DFT results

At the hybrid DFT (HSE06) level, Lu3Pb7 (Cmmm) shows a B0 of 54 GPa.

According to HSE06+D3(BJ), C13H10N4O5 (C2) (at 0.5 GPa) has a calculated electronic band gap of 2.83 eV.

At the hybrid DFT (HSE06) level, Hg2SSe (R3m) (R3m order with 12% unlike pairs) (remark: doubtful: it includes the strain energy of another functional's geometry) shows a configurational energy relative to the ordered R3m structure containing 25% unlike pairs of -0.250 meV atom⁻¹.

According to DFT (r2SCAN), CaFe3O4 (R-3c) has a calculated band gap on the k-point mesh, which may exceed the true gap (0 if below 0.1 eV) of 0.93 eV.

According to DFT (r2SCAN), Sc2PtAl4Sn2 (I4/mmm) has an enthalpy of formation of -0.66 eV atom⁻¹.

According to r2SCAN+rVV10, Hf2S2SnTe6Zr (P2/m) has a volume of 30.1 Å^3/atom.

According to PET-OMAD-S (machine-learned potential), Cd6MgS3Se4 (R3m) has an elastic stiffness constant C44 of 37.60 GPa, a Poisson's ratio from the Hill-averaged bulk and shear moduli of 0.297, a longitudinal sound velocity vl (polycrystalline) of 4.297 km/s, a polycrystalline shear wave velocity of 2.310 km/s and a θD from elastic constants of 278.7 K.

At the vdW-DF-cx level, InLi2Pd (F-43m) shows a B0 of 64 GPa.

According to DFT (r2SCAN), AgSeO2F (P21/m) has a calculated Eg (direct) of 2.688 eV.

At the r2SCAN+D3(BJ) level, C2HgN2 (I-42d) (pressurized to 2 GPa) shows a volume of 17.8 Å^3/atom. When C2HgN2 (I-42d) at ambient pressure is measured, the volume is 20.64 Å³/atom (diffraction).

At the TM level, Se2Te2V3 (C2/m) (FM spin arrangement) shows a volume of 19.5 Å^3/atom.

According to HSE06+D3(BJ), Bi3InS6 (R-3m) (ordered, space group R-3m, 17% unlike pairs) has a calculated electronic band gap of 1.41 eV.

At the DFT (LDA) level, Cu3Pt4 (R3) shows a density of states N(E) averaged over approximately EF ± 0.2 eV of 0.814 states/eV per atom.

At the evGW0@r2SCAN level, MgGa2S2Se2 (P1) shows a calculated Eg (direct) of 3.944 eV.

At the DFT (LDA) level, AlAu8Zn2 (C2/m) shows a calculated electronic band gap of 0.00 eV.

At the DFT (LDA) level, NpB2 (P6/mmm) shows a density of states N(E) averaged over approximately EF ± 0.4 eV of 1.159 states/eV per atom and a largest single-site spin moment (m_max) of 1.185 μ_B.

According to DFT (r2SCAN), FeNb8 (Fmmm) (pressurized to 4 GPa) has a volume of 16.7 Å^3/atom.

According to DFT (r2SCAN), FeMgSc2 (P4/mmm) has a min. optical phonon freq. at Γ (imag. as negative) of 139.8 cm-1.

At the DFT (LDA) level, BaLi2Nb2O7 (I4/mmm) shows an electron effective mass of 0.38 m_0.

At the DFT (r2SCAN) level, CdP4SeTl4 (R3m) shows a volume of 27.9 Å^3/atom.

According to DFT-PBEsol, Co3NPt (P-4m2) (remark: not the ground state; doubtful) has a MAE per atom (> 0 for easy axis) of -0.475 meV atom⁻¹ and a uniaxial magnetocrystalline anisotropy constant Ku (positive for easy axis) of -7.286 MJ/m³.

According to DFT-PBEsol, CdO4SnZn2 (Imm2) has a volume of 15.9 Å^3/atom.

At the DFT-PBEsol level, CoO2Pt delafossite (remark: doubtful) shows an average band velocity magnitude at EF of 5.793 10⁵ m/s.

At the hybrid DFT (HSE06) level, Fe3Ni2 (P4/mmm) shows a density of states N(E) averaged over approximately EF ± 0.2 eV of 0.441 states/eV per atom, a spin polarisation of the electronic states near the Fermi level of -55.30 % and a largest single-site spin moment (m_max) of 3.120 μ_B. In experiments on Fe0.6Ni0.4 (alloy, Fm-3m), the ordered moment is 2.44 μB (polycrystal, for Fe, 298 K, disordered, neutron scattering).

According to DFT-PBEsol, Co3CuInSn (P3m1) has an enthalpy of formation of 0.08 eV atom⁻¹.

At the r2SCAN+D3(BJ) level, C6H6In2F2O4 (P-1) (at 1 GPa) shows a volume of 10.2 Å^3/atom.

According to DFT-PBEsol, KNaMnH6 (P4/nmm) has a density of 1.829 g/cm³, an avg. NN distance rNN of 1.857 Å, a length of lattice vector a of 5.397 Å and a c-axis lattice parameter of 7.673 Å.

According to SCAN, B2PAs (P3m1) (+2.4% biaxial strain in the (0001) plane) has a calculated electronic band gap of 1.19 eV.

At the DFT (r2SCAN) level, N2Ti3 (R-3c) (in the unit cell of Zr3N2) shows an avg. NN distance rNN of 2.273 Å and a mean distance d_avg of the 4 nearest atoms from the Ti site of 2.277 Å.

At the DFT (r2SCAN) level, FeHfNi6 (P4/mmm) (under uniaxial strain of +2% in the [001] direction, other dimensions fixed) shows a density of states N(E) averaged over approximately EF ± 0.2 eV of 0.539 states/eV per atom, a spin polarisation of the electronic states near the Fermi level of -66.44 % and a largest single-site spin moment (m_max) of 3.290 μ_B.

According to DFT-PBEsol, Ca2CoNi3 (C2/m) (+3.6% uniaxial strain along [010]) has a magnetic moment of 0.00 μB per atom.

According to RPA@r2SCAN, Cu2NiTi (P4/nmm) has an enthalpy of formation of -0.18 eV atom⁻¹.